DFT results

caesium hexafluoroantimonate (CsSbF6) in R-3 was studied in DFT (r2SCAN), where its B0 equals 15 GPa.
Within r²SCAN+rVV10, C19H17N in P21 is found to have a B0 of 10 GPa.
Within DFT (r2SCAN), CaCo5Zn7 in Imm2 is found to have a B0 of 112 GPa.
double hexagonal close-packed elemental cerium was studied in DFT (r2SCAN), where its B0 equals 37 GPa. As measured, Ce (Fm-3m) has a bulk modulus of 19.8 GPa (ultrasonic velocities).